Computed values

Q: What does PET-OMat-S (machine-learned potential) give for Co2Al3 (space group I4/mmm)?
A: The formation energy is -0.49 eV per atom.

Q: What does rSCAN give for MgHfRuAu (space group F-43m)?
A: The volume is 17.1 Å³ per atom.

Q: What does LDA give for CaLiAl (space group P$\bar{6}$2m) (remark: doubtful)?
A: The density of states within about 0.2 eV of the Fermi level is 1.040 states/eV per atom.

Q: What does PET-OMat-S (machine-learned potential) give for TaCoCuAl (space group Pmm2)?
A: The bulk modulus is 158 GPa.

Q: What does PBEsol give for RbRaF$_{6}$ (space group Pm$\bar{3}$) (+1% [001] uniaxial strain) (remark: without LO-TO splitting)?
A: The highest zone-center phonon is 333 cm⁻¹.

Task: estimate the r2SCAN+SOC result for Ta2GaC MAX phase (space group P63/mmc) (-1.2% uniaxial strain along [1-100]).
Answer: volume 14.1 Å³ per atom

When GaN (P63mc) is measured, the thermal conductivity is 2 W/(cm K) (wurtzite), the thermal conductivity is 2 W/(cm K) (single crystal, 1e+18 carriers per cm³, in the basal plane, 298 K, n-type, laser flash) and the thermal conductivity is 2 W/(cm K) (single crystal, 1e+18 carriers per cm³, along c, 298 K, n-type, laser flash).
Q: What does PET-MAD-S 1.6 (machine-learned potential) give for wurtzite GaN (space group P63mc)?
A: The mean lattice thermal conductivity at 300 K is 221.9 W/(m K), the lattice thermal conductivity across the c axis at 300 K is 220.7 W/(m K), the lattice thermal conductivity along the c axis at 300 K is 224.4 W/(m K) and the mean lattice thermal conductivity at 300 K with a single isotope of each element is 301.3 W/(m K).

Task: estimate the rVV10 result for TaWSe$_{3}$S (space group Pm) ((001) in-plane biaxial strain of +1.5%, no out-of-plane cell relaxation) (remark: without LO-TO splitting).
Answer: highest zone-center phonon 336 cm⁻¹

Task: estimate the r2SCAN+D4 result for BaSrO4 (space group Cmmm) (-1% biaxial strain in the (100) plane).
Answer: energy relative to the unstrained cell 1.713 meV/atom and mean in-plane stress, positive in tension -1.859 GPa

Q: What does PBEsol give for LiCuSc$_{2}$Te$_{4}$ (space group I$\bar{4}$2m)?
A: The elastic Debye temperature is 124.4 K.

Task: estimate the HSE06 result for Sc$_{2}$Se (space group P4/nmm).
Answer: volume 22.0 Å³ per atom

Task: estimate the r2SCAN+rVV10 result for LuLaN2 (space group R-3m).
Answer: electron effective mass 0.18 electron masses

Q: What does r2SCAN+D3(BJ)-ATM+SOC give for Ca4TeSe3 (space group R-3m)?
A: The hole mass (harmonic mean over directions) is 0.467 m_e.

Task: estimate the rVV10 result for ordered Bi$_{2}$Te$_{1.5}$S$_{1.5}$ (space group Pmn2$_{1}$).
Answer: lowest optical phonon at the zone centre (negative if imaginary) 11.26 cm⁻¹

Task: estimate the MS1 result for LiPd2Si (space group Fm-3m).
Answer: density of states within about 0.2 eV of the Fermi level 0.415 states/eV per atom and mean Fermi velocity 7.648 10⁵ m/s

Task: estimate the r2SCAN result for BaSb$_{2}$Al$_{2}$O$_{7}$ (space group R32) (-1.2% [11$\bar{2}$0] uniaxial strain).
Answer: lattice constant c 24.09 Å, density 4.411 g/cm³, mean distance to the nearest neighbour 1.868 Å, shortest distance from Al to its first shell of neighbours 1.716 Å, longest distance from Al to its first shell of neighbours 1.767 Å and mean transverse strain 0.387 %

Task: estimate the PBEsol result for Ge$_{3}$Sn$_{2}$SeTe$_{4}$ (space group I4mm).
Answer: calculated band gap 0.00 eV

Task: estimate the r2SCAN result for Zn5S3Te2 (space group C2).
Answer: lowest optical phonon at the zone centre (negative if imaginary) 76.14 cm⁻¹

Q: What does r2SCAN give for HfTaNi$_{4}$Si$_{4}$ (space group Cmmm)?
A: The mean distance from Ta to its 16 nearest neighbours is 2.932 Å.

Task: estimate the PET-MAD-S 1.6 (machine-learned potential) result for Sc$_{2}$Pd$_{2}$CuAu (space group Amm2).
Answer: volume 16.8 Å³ per atom

Q: What does WC give for Sr$_{2}$OTe (space group P4/nmm) (at the lattice parameters of Ba$_{2}$OTe) (remark: doubtful: the result may owe much to the strain of another method's geometry)?
A: The calculated smallest direct gap is 1.877 eV.

Task: estimate the HSE06 result for BaSc$_{2}$As$_{2}$ (space group I4/mmm).
Answer: bulk modulus 44 GPa

Experiment gives unstrained GeP (C2/m) a band gap of 0.9 eV.
Task: estimate the LDA result for GeP (space group R3m) (on the lattice of SiP).
Answer: calculated band gap 0.00 eV

Q: What does PBEsol give for Ga2AsSb (space group P-4m2) (+1.5% biaxial strain in the (001) plane)?
A: The volume is 25.9 Å³ per atom.

Task: estimate the PBEsol result for ScInTe$_{2}$ (space group R$\bar{3}$m).
Answer: formation energy -0.83 eV per atom

Task: estimate the r2SCAN result for VF$_{4}$ (space group P2$_{1}$/c).
Answer: magnetic moment 0.20 μB per atom

Q: What does PBEsol give for VFe2Ga (space group Fm-3m)?
A: The density of states within about 0.2 eV of the Fermi level is 0.154 states/eV per atom, the mean Fermi velocity is 2.158 10⁵ m/s, the shear modulus (Hill average) is 133.3 GPa, the Young's modulus (Hill average) is 339.2 GPa, the elastic constant C11 is 412.6 GPa and the elastic constant C12 is 165.9 GPa.

Measurements on CaTe (Fm-3m) find a volume of 31.93 Å³/atom (diffraction).
Q: What does HISS give for CaTe (space group P6$_{3}$/mmc)?
A: The volume is 32.9 Å³ per atom.

Q: What does r2SCAN+rVV10 give for Cr$_{2}$MoVN$_{4}$ (space group P3m1) ((0001)-plane biaxial strain: +2.4%)?
A: The volume is 9.0 Å³ per atom.

Task: estimate the r2SCAN result for NbRu$_{2}$Mn (space group Fm$\bar{3}$m).
Answer: volume 14.8 Å³ per atom

Q: What does SevenNet-l3i5 (machine-learned potential) give for RbGeSbBr6 (space group P312) (+1% uniaxial strain along [0001])?
A: The volume is 40.4 Å³ per atom.

Task: estimate the PBEsol result for LaIrC$_{2}$ (space group Cmcm).
Answer: lowest optical phonon at the zone centre (negative if imaginary) 101.0 cm⁻¹